CaInGeH (P3m1) was studied in DFT-PBEsol, where its average volume per atom equals 19.6 Å³ per atom. Within SCAN, LaPt₄Ag (F4̄3m, #216) is found to have a theoretical electronic band gap of 0.00 eV. Within hybrid DFT (HSE06), Ga₂AlP₂Sb (P3m1, #156) (at 3 GPa) is found to have a theoretical minimum direct band gap of 0.672 eV. Within r²SCAN+D4, Na₈SF₆ (R3̄, #148) is found to have a heat of formation of -2.51 eV atom⁻¹. Rb₂NaHgF₆ (Fm3̄m, #225) was studied in hybrid DFT (HSE06) (remark: doubtful: the average over energy may be far from the value at the Fermi level itself, and can even change the other way), where its density of states within about 0.2 eV of the Fermi energy equals 0.800 states/eV per atom. Within rVV10, Be₂Si₂PAs₃ (C2, #5) is found to have a hole effective mass m_h* harmonically averaged over directions of 0.267 m0. Na₂LiZr₃Rh₃Sn₃ (Imm2, #44) was studied in hybrid DFT (HSE06), where its average volume per atom equals 17.4 Å³ per atom. Y₄RuAg₃ (P4/mmm, #123) was studied in DFT-PBEsol, where its electrical resistivity at 300 K equals 21.7 uOhm cm. Within r²SCAN-L, MgYZn₂Ga (I4̄m2, #119) is found to have a density of states within about 0.2 eV of the Fermi energy of 0.429 states/eV per atom. Within DFT-PBEsol, YInCu (I4mm, #107) is found to have a mean ρ_0 × λ over crystal directions of 11.46 10⁻¹⁶ Ω m², a product of resistivity and electron mean free path in the ab plane of 10.27 10⁻¹⁶ Ω m², a ρ × λ parallel to the c axis of 14.90 10⁻¹⁶ Ω m², a Poisson's ratio (Voigt–Reuss–Hill average) of 0.289, a v_L (polycrystal) of 4.117 km/s and a shear sound speed (polycrystalline) of 2.244 km/s. In₂Ga₅As₇ (R3m, #160) was studied in DFT-PBEsol, where its shear modulus (VRH average) equals 35.64 GPa, its VRH-averaged elastic modulus E equals 90.09 GPa, its C11 equals 115.7 GPa, its C12 equals 39.23 GPa, its C13 equals 33.27 GPa and its C33 equals 129.8 GPa. Within DFT (LDA), Sc₂O₃ (scandium(III) oxide) (C2/m, #12) is found to have a heat of formation of -3.89 eV atom⁻¹. In the lab, Sc2O3 (Ia-3) shows a formation enthalpy of -3.9523 eV/atom (298 K). Within TM, ZrRh2Cu (P4/mmm) is found to have a heat of formation of -0.59 eV atom⁻¹. LiFeI₄ (I4̄, #82) was studied in hybrid DFT (HSE06), where its shear modulus (VRH average) equals 2.64 GPa, its VRH-averaged elastic modulus E equals 6.47 GPa, its highest zone-center phonon frequency of the computed cell equals 275.6 1/cm, its maximum atom-resolved spin moment equals 3.947 μB, its Poisson's ratio (Voigt–Reuss–Hill average) equals 0.225 and its v_L (polycrystal) equals 1.427 km/s. Ga5NPAs3 (Cm) was studied in hybrid DFT (HSE06), where its m_e* equals 0.08 m0. Within MACE-MPA-0+D3(BJ) (machine-learned potential), InGa3P3As (Amm2) (+0.5% uniaxial strain along [001]) is found to have an E(ε) − E(0) of 0.129 meV atom⁻¹ and a uniaxial normal stress (compression negative) of 0.365 GPa. BaRh₃Al₂ (P6/mmm, #191) was studied in WC, where its density of states within about 0.2 eV of the Fermi energy equals 0.381 states/eV per atom. Within DFT-PBEsol, Cs₂TiF₄Cl₂ (C2/m, #12) (-0.8% biaxial strain in the (001) plane) is found to have an E(ε) − E(0) of 0.331 meV atom⁻¹ and a mean in-plane stress (negative in compression) of -0.249 GPa. La2Pd2Si (Immm) was studied in DFT (r2SCAN), where its ħω_p (directional average) equals 2.658 eV and its mean ρ_0 × λ over crystal directions equals 32.67 10⁻¹⁶ Ω m². Ca₃PbF₈ (Pm3̄m, #221) was studied in HSE06+BSE, where its ground-state direct-exciton binding energy equals 1.438 eV, its optical gap (lowest bright exciton) equals 5.644 eV and its RI at 589 nm (incl. excitons) equals 1.684. Within r²SCAN-L, Ta₃B₄ (Immm, #71) is found to have a heat of formation of -0.74 eV atom⁻¹. wurtzite CdSe (P63mc) (+0.75% uniaxial strain along [11-20]) was studied in PET-MAD-S 1.6 (machine-learned potential), where its average volume per atom equals 28.9 Å³ per atom. When unstrained CdSe (P63mc) is measured, the volume is 28.05 Å³/atom (diffraction). Within DFT (r2SCAN), Pb₃MgSe₂Te₂ (R3m, #160) is found to have a theoretical electronic band gap of 0.84 eV. In2Ga2As3Sb (Amm2) was studied in r²SCAN+SOC, where its average volume per atom equals 27.1 Å³ per atom.